Within rev-vdW-DF2, NaCl-type mercury sulfide (started as R3m) is found to have a calculated VBM–CBM gap of 0.00 eV. Experimentally, HgS (hexagonal, P3121) has a band gap of 2.0 eV (300 K).
Within PBE+D3(BJ), Bi4Se3Te3 in Pm (+0.5% biaxial strain in the (001) plane) is found to have a strain energy per atom of 0.296 meV/atom and a mean in-plane normal stress in the tension-positive convention of 0.312 GPa.
Ge3Si3N8 in P-6 (+2% uniaxial strain along [0001]) was studied in PBE, where its avg. transverse strain ε_T equals -0.392 %.
Within LDA, AlBN2 in P-4m2 (-3.6% biaxial strain in the (001) plane, other dimensions held) is found to have a lowest Γ-point phonon frequency excluding acoustic modes (imaginary reported as negative) of 425.3 cm⁻¹, a mean electronic dielectric constant ε_∞ of 4.739, a directionally averaged long-wavelength refractive index of 2.177 and a double refraction (n_e − n_o) of 0.035.
Na2PdC2 in P-3m1 (+2% biaxial strain in the (0001) plane, other dimensions held) was studied in GLLB-SC, where its calculated direct band gap equals 2.325 eV. In experiments on unstrained Na2PdC2 (P-3m1), the smallest direct gap is 2.09 eV (powder, diffuse reflectance).
Within PBEsol, a two-dimensional (2D) nanosheet of MoSSe (-3% biaxial strain in its plane) is found to have a lowest Γ-point phonon frequency excluding acoustic modes (imaginary reported as negative) of 140.4 cm⁻¹.
LiBiCr4O8 in Imm2 was studied in PW91, where its cell volume per atom equals 11.6 Å³/atom.
Within PBE, barium titanate in I4/m (+2% biaxial strain in the (001) plane) is found to have a cell volume per atom of 16.1 Å³/atom. In the lab, unstrained BaTiO3 (R3m) shows a volume of 12.84 Å³/atom (diffraction).
Within HSE06@PBE, Cs2TlBiBr6 in Fm-3m is found to have a calculated VBM–CBM gap of 2.25 eV.
Within RPBE, AlMn in Pm-3m (remark: not the ground state) is found to have a cell volume per atom of 14.2 Å³/atom.
Within HSEsol, Nd2ZnTiO6 in P4/mmm is found to have a largest atomic spin magnetic moment of 2.872 μ_B.
B1 zirconium nitride (+1% uniaxial strain along [001]) was studied in PET-MAD-S 1.6 (machine-learned potential), where its strain energy per atom equals 1.585 meV/atom and its axial stress under uniaxial loading (tensile positive) equals 4.193 GPa.